DFT results

Formula & Space group & experimental value & Functional & Volume per atom [Å^3/atom] \\
\hline
INaO6Pd & P312 & - & PET-OMat-S (machine-learned potential) & 13.7 \\
Pb5SSe3Te & Imm2 & - & HSE06 & 29.9 \\
GeLa2Pd2Si3 & Amm2 & - & PET-OMat-S (machine-learned potential) & 20.2 \\
Al4GaLa3O14Sn & C2 & - & HSE06 & 12.8 \\
In3GaAl2P6 & C222 & - & MS0 & 23.1 \\
AlAsIn4Sb4 & Imm2 & - & PBEsol & 32.1 \\
Ge3O4Se2 & P1 & - & PBEsol & 17.5 \\
Cu2ZnSnS4 & Pmn21 & Cu2ZnSnS4 (I-4): volume 20.02 Å³/atom (293 K, diffraction) & WC & 19.6 \\
Ba3GaIn2Mg3 & P-62m & - & PBEsol & 31.1 \\
CrTiV4 & C2/m & - & r2SCAN & 13.5 \\
Ga5MnSc6 & Immm & - & SevenNet-l3i5 (machine-learned potential) & 18.6 \\
Cl6LaNa3 & R-3 & - & r2SCAN & 28.3 \\